{"formula": "wurtzite BN", "case": "under biaxial strain of +1.5% in the (0001) plane, other dimensions fixed", "xc": "GW (G₀W₀@PBE)", "calculated smallest direct gap [eV]": 10.02, "experimental value": "BN (hexagonal (h-BN), P63/mmc): smallest direct gap = 6.45 eV (film, doped, 300 K, photocurrent excitation spectroscopy)"}